Computed values

crystal	space group	functional	result	experiment
C17H14ClNO	P21	HSE06	calculated least direct gap 4.33 eV; calculated band gap with spin-orbit coupling 4.25 eV	-
rhombohedral BaNi4O8	R-3m, rhombohedral	HSE06	calculated least direct gap 1.61 eV	-
Li6Gd2UN6	P-31m	r²SCAN	calculated least direct gap 1.51 eV; calculated band gap with spin-orbit coupling 1.21 eV	-
La2MgFeO6	C2/m	HSE06	calculated least direct gap 2.33 eV	-
monoclinic Na2Li2RhO4	C2/m, monoclinic	HSE06	calculated least direct gap 1.73 eV	-
monoclinic Na3AcPu2S6	C2/m, monoclinic	HSE06	calculated least direct gap 2.80 eV	-
monoclinic Li3CeCl7	Cm, monoclinic	HSE06	calculated least direct gap 2.57 eV; calculated band gap with spin-orbit coupling 2.41 eV; calculated least direct gap with spin-orbit coupling 2.43 eV	-
orthorhombic BiInSe3	Cmc21, orthorhombic	HSE06	calculated least direct gap 1.89 eV; calculated band gap with spin-orbit coupling 1.15 eV; calculated least direct gap with spin-orbit coupling 1.54 eV	BiInSe3 (alloy, R-3m): band gap = 0.85 eV (film, optical)
cubic Ba6NpO8	Fm-3m, cubic	HSE06	calculated least direct gap 2.54 eV	-
CsGd2CuTeS3	Cmcm	r²SCAN+rVV10	calculated least direct gap 1.53 eV; calculated band gap with spin-orbit coupling 1.48 eV	-
monoclinic CH6MnN10	P21/c, monoclinic	r²SCAN+rVV10	calculated least direct gap 2.81 eV	-
cubic Ba2BiIrO6	Fm-3m, cubic	HSE06	calculated least direct gap 1.26 eV	-